Computed values

At the PBEsol level, hexagonal Cu2Co3La [P6/mmm, hexagonal] shows a density of states within about 0.4 eV of the Fermi level of 0.937 states/eV per atom, a spin polarisation near the Fermi level of -55.12 % and a largest spin moment on one atom of 1.324 μB. At the HSE12 level, orthorhombic MoV2O8 [Cmm2, orthorhombic] (+2% equibiaxial strain in (001)) shows a calculated smallest direct gap of 2.861 eV. At the HSE06 level, Au2ZnGeS4 [I-4] shows a hole mass (harmonic mean over directions) of 0.400 m_e. According to r2SCAN, monoclinic Li2ThSr2Se5 [C2/m, monoclinic] has a volume of 26.4 Å³ per atom. At the PBEsol level, orthorhombic BiBa2KO5 [Immm, orthorhombic] shows an elastic Debye temperature of 262.3 K. According to LDA, hexagonal Cu2CaSi [P63/mmc, hexagonal] has a density of states within about 0.2 eV of the Fermi level of 0.357 states/eV per atom. According to PBEsol, orthorhombic Ag2ScYS4 [Cmm2, orthorhombic] has a longitudinal speed of sound in a polycrystal of 4.937 km/s, a transverse speed of sound in a polycrystal of 2.664 km/s and an elastic Debye temperature of 327.8 K. At the LDA level, Ti3SeO5 [P31m] shows an energy of formation of -2.99 eV per atom. At the MACE-MPA-0 (machine-learned potential) level, triclinic HfSr4Ge3O12 [P-1, triclinic] shows a volume of 12.0 Å³ per atom. According to HSE06, orthorhombic TlAgSe [Pnma, orthorhombic] has a lattice constant a of 8.469 Å, a lattice constant b of 4.662 Å, a lattice constant c of 7.622 Å, a density of 8.634 g/cm³, a mean distance to the nearest neighbour of 2.863 Å and a shortest distance from Ag to its first shell of neighbours of 2.681 Å. As measured, it has a = 7.476, b = 4.638, c = 8.69 Å (diffraction, on the paper's own axes) and a density of 8.93 g/cm³ (TiNiSi type, X-ray diffraction). According to r2SCAN, tetragonal RuNb3 [P4/mmm, tetragonal] has a resistivity times mean free path, ρλ (in the basal plane) of 9.402 10⁻¹⁶ Ω m² and a resistivity times mean free path, ρλ (along c) of 11.27 10⁻¹⁶ Ω m². According to r2SCAN+D3(BJ), TiSnPtS6 [R3] (at 8 GPa) (remark: doubtful: the gap is so narrow that the bands may be crossed or inverted) has a calculated band gap of 0.05 eV. At the PBEsol level, trigonal InB3P2Sb2 [P3m1, trigonal] shows a bulk modulus of 96 GPa. At the HSE06 level, CuB2O4 [C2/c] (remark: not the ground state) shows a lowest optical phonon at the zone centre (negative if imaginary) of 139.1 cm⁻¹. At the PBEsol level, LaPtPdIn [R3m] shows an energy of formation of -0.82 eV per atom. At the PBEsol level, Sc2HfRu3Si3 [Amm2] (remark: without LO-TO splitting) shows a top optical phonon of 412 cm⁻¹.